Calculated properties

ScHfSn in P4/nmm was studied in DFT (LDA), where its density equals 8.66 g/cm³, its energy above competing phases equals 12 meV/atom and its states at Fermi level equals 0.72 per eV per atom.

Within r2SCAN+rVV10, Ca2Pd2In in C2/c is found to have a density of 5.99 g/cm³, an energy above competing phases of -36 meV/atom, a cohesive energy of 3.94 eV/atom and a states at Fermi level of 0.28 per eV per atom.

Ba4Nb2O9 in P6_3/m was studied in DFT-HSE06, where its calculated band gap equals 5.16 eV.

B1 MgS was studied in r2SCAN+rVV10, where its formation energy equals -1.71 eV/atom. When it is measured, the formation enthalpy is -347.5 kJ/mol.

Ba3SiS5 in Pnma was studied in r2SCAN+rVV10, where its volume equals 26.9 Å³/atom. Measurements on it find a volume of 27.44 Å³/atom (diffraction).

CaMg3Si4O12 in C2 was studied in DFT-r2SCAN, where its density equals 3.20 g/cm³, its energy above competing phases equals 16 meV/atom and its cohesive energy equals 6.11 eV/atom.

Within r2SCAN+rVV10, the (001) surface of Bi in C2/m is found to have a work function of 4.04 eV. Experiment gives Bi (R-3m) a work function of 4.4 eV (average of many determinations).

Within DFT-r2SCAN, Co3Al3Si4 in Im-3m is found to have a bulk modulus of 160 GPa.

Within DFT-HSE06, CuBe2GaS4 in I-4 is found to have a formation energy of -0.95 eV/atom.

Fe3Co6NiGa2 in P-3m1 was studied in DFT-r2SCAN, where its net magnetic moment equals 1.51 μB/atom.

Within r2SCAN+rVV10, LaGe in Cmcm is found to have a density of 6.61 g/cm³, an energy above competing phases of -20 meV/atom, a cohesive energy of 5.11 eV/atom and a states at Fermi level of 0.62 per eV per atom.

Within DFT-r2SCAN, the (110) face of GaNb3O9 in Pmc2_1 is found to have a surface energy of 0.89 J/m2.

Within DFT-r2SCAN, H_i in Hf2V2C3 in C2/m is found to have a binding energy of one added H atom of 0.43 eV, a volume that one added H atom takes up of 1.5 Å³ and a change of the cell's net moment with one H atom added of 0.00 μB.

Within r2SCAN+rVV10, the (311) face of Hf3V3N in Fd-3m is found to have a surface energy of 2.55 J/m2.

YHfSn in P4/nmm was studied in DFT-r2SCAN, where its bulk modulus equals 82 GPa.

Ba6Zn2Ga in Fmmm was studied in r2SCAN+rVV10, for its lowest face, where its surface energy equals 0.31 J/m² and its work function equals 2.59 eV.

K4CdAs2 in R-3m was studied in DFT-r2SCAN, where its volume equals 38.4 Å³/atom. As measured, it has a volume of 38.42 Å³/atom (diffraction).

Within DFT-PBEsol, the (311) face of L21 Ni2NbGa (without spin polarization) is found to have a surface energy of 2.30 J/m2.

Within r2SCAN+rVV10, FeNbSe3 in P-31c is found to have a volume of 20.2 Å³/atom.

Within r2SCAN+rVV10, Nb3AlC2 in P6_3/mmc is found to have a formation energy of -0.66 eV/atom.

The (110) surface of AgHg2BSe4 in I-4 (slab: large) was studied in the study of adsorption in HSE06 (starting from r2SCAN+rVV10's structures), where its adsorption energy of H2O by HSE06 equals -0.40 eV.

Sc4V23CuGe24 in C2 was studied in DFT-r2SCAN, where its density equals 6.70 g/cm³, its energy above competing phases equals 18 meV/atom, its cohesive energy equals 4.68 eV/atom and its states at Fermi level equals 0.33 per eV per atom.

Na2TeO4 in Pbcn was studied in DFT-HSE06, where its calculated least direct gap equals 4.00 eV, its calculated band gap with spin-orbit coupling equals 4.01 eV, its density equals 4.32 g/cm³ and its energy above competing phases equals 11 meV/atom. In experiments on it, the density is 4.28 g/cm³ (orthorhombic, measured density).

Ta48S24Cl in P-1 (without spin polarization) was studied in DFT-r2SCAN, where its volume equals 17.8 Å³/atom.

Within r2SCAN+rVV10, Sc3PbN in Pm-3m is found to have a volume of 17.7 Å³/atom.

Within DFT-r2SCAN, the (0001) face of Zr2FeNiSb2 in R3m (without spin polarization) (remark: may be polar) is found to have a surface energy of 1.84 J/m2.

Within DFT-HSE06, InSbSe in P-3m1 is found to have a calculated band gap of 0.43 eV.

Within r2SCAN+rVV10, Ti3Zn3N in Fd-3m is found to have a bulk modulus of 156 GPa.

Zn16CrW7O32 in C2 was studied in r2SCAN+U (remark: the magnetic order is undecided), where its largest atomic moment equals 1.60 μB, its magnetisation equals 0.01 T, its size of the spin polarisation at Fermi level equals 18 % and its lead of parallel spins over the best other order equals 1 meV per magnetic atom.

Within r2SCAN+rVV10, the (001) surface of Na2SrNb2O7 in I4/mmm is found to have a surface energy of 0.58 J/m2.

The (010) surface of PtGeSe in Pca21 was studied in r2SCAN+rVV10, where its surface energy equals 0.90 J/m2.

Within DD-r2SCANH with spin-orbit coupling, ZrSeS in P21/m is found to have a calculated band gap of 1.32 eV. Experiment gives ZrSeS (alloy, P-3m1) a band gap of 1.32 eV (optical absorption).